r2SCAN meta-GGA predicts that the (100) surface of CoPSe (P21/c) (11.1 Å film) has a VBM depth below vacuum of 5.1 eV.
r²SCAN+D3(BJ) predicts that Hf2 Se10 Sn2 Zr1 (P-1, No. 2) has a mean density of states in a window of roughly ±0.4 eV centred on E_F of 0.198 states/eV per atom.
r2SCAN meta-GGA predicts that NaNpCO5 (Pmn21) has a theoretical energy separation between the highest filled and lowest empty states of 1.741 eV.
DFT-LDA predicts that Ni4 U1 Zn1 (F-43m, No. 216) has a mean density of states in a window of roughly ±0.4 eV centred on E_F of 1.315 states/eV per atom.
r²SCAN+D3(BJ) gives Hf3Ta2S3Se7 (P3m1) a unit-cell edge length a of 3.611 angstrom and a c lattice constant of 30.59 angstrom.
DFT (PBEsol) gives a neutral Mn-on-Hf antisite defect in Hf2 Mn9 Sc1 (C2/m, No. 12) (simulation box of 36 atoms) (remark: doubtful: it relaxed to a cell whose proportions differ from the given one's by over 8%) a mean density of states in a window of roughly ±0.4 eV centred on E_F of 1.325 states/eV per atom, a DOS spin polarization near E_F of -0.70 %, a net spin magnetization integrated over the cell of 3.068 μ_B and a maximum local spin moment of 2.782 μ_B.
r²SCAN+SOC predicts that the (100) surface of Zr2WSi2 (P4/mbm) (6.7 Å film) has a specific surface energy of 2.7 J m⁻².
WC gives La1 Lu1 O2 (R-3m, No. 166) (remark: doubtful) an average v_F of 4.606 10⁵ m/s.
DFT (PBEsol) predicts that a (11-20)-oriented In1 Sn3 surface (P-6m2, No. 187) (9.9 Å thin film) has a specific surface energy of 0.5 J m⁻².
HSE06 hybrid DFT gives Sn1 Ti1 Zr1 (I4/mmm, No. 139) (remark: doubtful) a magnetic moment of 0.4 μ_B/atom.
HSE06 hybrid DFT gives a (0001)-oriented Ga1 Rh1 Zn2 surface (P6_3/mmc, No. 194) (15.8 Å thin film) an electron work function of 4.1 eV.
HSE06 hybrid DFT gives a Si-for-Ga substitution in Ga1 K1 Sb4 (Pnma, No. 62) (substitution level 1/8) (remark: doubtful) a ΔE_sub of 1.1 eV.
HSE06 hybrid DFT gives H4 Li4 O3 S1 (Pm, No. 6) an E_f of -1.4 eV per atom.
r2SCAN meta-GGA gives a (100)-oriented Ba2 Cr1 F1 O3 surface (P4/nmm, No. 129) (3.9 Å thin film) a specific surface energy of 0.8 J m⁻².
sX-LDA predicts that Ir2 Mg1 Mo1 (P4/mmm, No. 123) has a mean density of states in a window of roughly ±0.4 eV centred on E_F of 0.463 states/eV per atom.
r²SCAN+SOC predicts that the (010) surface of TlHfS2F (P21/m) (5.5 Å film) has a VBM depth below vacuum of 5.7 eV.
r2SCAN meta-GGA gives Mn1 Si1 Y1 (Pnma, No. 62) a unit-cell edge length a of 6.985 angstrom, a b of 4.122 angstrom and a c lattice constant of 8.001 angstrom.
r2SCAN meta-GGA predicts that a neutral La interstitial in La2AgAl7 (P-4m2) (30-atom cell) has a mean density of states in a window of roughly ±0.4 eV centred on E_F of 0.407 states/eV per atom.
SevenNet-0 (machine-learned potential) gives the (110) surface of LaYAgAl (P4mm) (10.1 Å film) a specific surface energy of 0.7 J m⁻².
r²SCAN+D3(BJ)-ATM gives a Sb-for-Hf substitution in Hf2 La1 Na1 O6 (Imm2, No. 44) (substitution level 1/8) (remark: doubtful: it includes the strain energy of another functional's geometry) a ΔE_sub of 8.2 eV.
HSE06 hybrid DFT predicts that the (001) surface of HoVO4 (I41/a) (11.1 Å film) has a theoretical band gap of 4.3 eV. Experiment gives bulk HoVO4 (I41/amd) a band gap of 3.79 eV (optical absorption).
PET-OMat-S (machine-learned potential) predicts that a neutral In-on-La antisite in La2IrIn8 (P4/mmm) (33-atom cell, from the pure elements) has a formation energy of 2.7 eV.
r2SCAN meta-GGA predicts that a (101)-oriented Ag4 Au5 Ge1 surface (P4/mmm, No. 123) (11.4 Å thin film) has an electron work function of 4.6 eV.
MS-PBEl gives an In-for-Zn substitution (site 2 of 2) in Hg1 Mg1 Te4 Zn2 (R3m, No. 160) (substitution level 1/8) (remark: doubtful: it includes the strain energy of another functional's geometry) a ΔE_sub of 0.8 eV.
HSE06 hybrid DFT predicts that C1 Hf2 N2 V1 (P3m1, No. 156) has a theoretical band gap of 0.0 eV.
AM05 predicts that a neutral Cu interstitial in Bi4 Pb7 Se13 (P-1, No. 2) (48-atom host supercell, chemical potentials taken from the elemental phases) (remark: doubtful: it includes the strain energy of another functional's geometry) has a formation energy of 1.2 eV.
r2SCAN meta-GGA predicts that a neutral O vacancy (site 1 of 3) in NaBa4CuC2O10 (I-42m) (36-atom cell) (remark: doubtful) has a theoretical maximum gap around the Fermi energy of 1.647 eV.
r2SCAN meta-GGA gives the (11-20) surface of Pb3SnS3Se (R3m) (4.2 Å film) a VBM depth below vacuum of 4.8 eV.
r²SCAN+rVV10 gives an As-for-S substitution in Cd3 Mg1 S2 Se2 (Fmm2, No. 42) (substitution level 1/8) a net spin magnetization integrated over the cell of 1 μ_B and a maximum local spin moment of 0.388 μ_B.
HSE06 hybrid DFT gives Pb1 Rb2 S4 Th1 (P2/m, No. 10) a theoretical maximum gap around the Fermi energy of 2.602 eV and a theoretical energy separation between the highest filled and lowest empty states of 2.602 eV.
HISS predicts that Mn substituting for Sn in D019 Ti3Sn (P63/mmc) (16.7% Mn) (remark: doubtful: the cells may be in different spin or electronic states, so their differences needn't come from the stated change) has a mean density of states in a window of roughly ±0.4 eV centred on E_F of 0.337 states/eV per atom.
r2SCAN meta-GGA predicts that a neutral Ca-site vacancy (site 2 of 3) in Ag6 Ca5 Sr1 (P2/m, No. 10) (simulation box of 24 atoms) has an average outward displacement of the defect's nearest neighbors of 0.070 angstrom and a maximum displacement of a host atom from its unrelaxed position of 1.087 angstrom.